DFT results

GaBP2 (P3m1, no. 156) (pressure: 6 GPa) was studied in PBEsol, where its volume equals 14.8 Å³/atom.

In the lab, ScPt (Pm-3m) shows a volume of 17.45 Å³/atom (diffraction). CsCl-type ScPt was studied in rVV10, where its volume equals 18.4 Å³/atom.